First-principles data

[HSE06] strontium aluminate (R-3): calculated smallest direct band-gap energy Eg,dir = 5.34 eV; vs expt.: SrAl2O4 (P21): optical gap 6.5 eV (onset of fundamental absorption in VUV spectra)
[HSE06] RhRbF4 (C2/c): calculated smallest direct band-gap energy Eg,dir = 3.04 eV